First-principles data

Within DFT (r2SCAN), Y2Th (R-3m) is found to have a volume of 32.5 Å³/atom.
tetragonal Ga₂GeSe (I4̄2d, no. 122) was studied in r²SCAN+rVV10, where its volume equals 23.5 Å³/atom.
rhombohedral Mg₃In₂Se₆ (R3, no. 146) was studied in r²SCAN+rVV10, where its volume equals 27.7 Å³/atom.
Within DFT (r2SCAN), hexagonal MgTlIn (P6̄2m, no. 189) is found to have a volume of 26.1 Å³/atom.
hexagonal Ti₂GeH (P6₃/mmc, no. 194) was studied in DFT (r2SCAN), where its volume equals 12.6 Å³/atom.
rhombohedral InSbTe₂ (R3m, no. 160) was studied in DFT (r2SCAN), where its volume equals 34.2 Å³/atom.
Within DFT (r2SCAN), NaPd3Si2 (Imm2) is found to have a volume of 16.3 Å³/atom.
Within DFT (r2SCAN), MnPt (P4/mmm) is found to have a volume of 14.7 Å³/atom. When it is measured, the volume is 13.79 Å³/atom (diffraction).
Within DFT (r2SCAN), tetragonal Rb₂KScF₆ (I4/m, no. 87) is found to have a volume of 18.1 Å³/atom. When it is measured, the volume is 18.27 Å³/atom (240 K, diffraction).
tetragonal Y₅AsTe₄ (I4/mmm, no. 139) was studied in r²SCAN+rVV10, where its volume equals 28.2 Å³/atom.
Within DFT (r2SCAN), tetragonal CeThSi₄ (I4̄m2, no. 119) is found to have a volume of 20.4 Å³/atom.
Within r²SCAN+rVV10, tetragonal CdZnGe₂As₄ (I4̄, no. 82) is found to have a volume of 23.6 Å³/atom.
Within rev-vdW-DF2, 1H-CaAlSi (P6̄m2, no. 187) is found to have a volume of 21.9 Å³/atom.
La3Pt2 (R-3) was studied in DFT (r2SCAN), where its volume equals 27.9 Å³/atom.
orthorhombic Zr₃NbC₄ (Cmmm, no. 65) was studied in DFT (r2SCAN), where its volume equals 12.6 Å³/atom.
Within DFT (r2SCAN), LaAg4Ga2 (Cmmm) is found to have a volume of 20.0 Å³/atom.
SrFeTeO6 (C2) was studied in r²SCAN+U, where its volume equals 13.7 Å³/atom.
Within HSEsol, BiScO4 (P2/c) is found to have a volume of 12.2 Å³/atom.
Within r²SCAN+rVV10, DyCuOSe (P4/nmm) is found to have a volume of 16.0 Å³/atom.
Within DFT (r2SCAN), NiAs-type TiSb is found to have a volume of 22.1 Å³/atom. In the lab, TiSb (P63/mmc) shows a volume of 22.91 Å³/atom (diffraction).
Within hybrid DFT (HSE06), chalcopyrite CdSiAs₂ is found to have a volume of 24.0 Å³/atom.
Within r²SCAN+rVV10, SbTe (Fm-3m) is found to have a volume of 30.8 Å³/atom.
Within DFT (r2SCAN), PdSnAs (P21/c) is found to have a volume of 20.5 Å³/atom.
Within DFT (r2SCAN), cubic SrPd₆P₂ (Pa3̄, no. 205) is found to have a volume of 17.1 Å³/atom.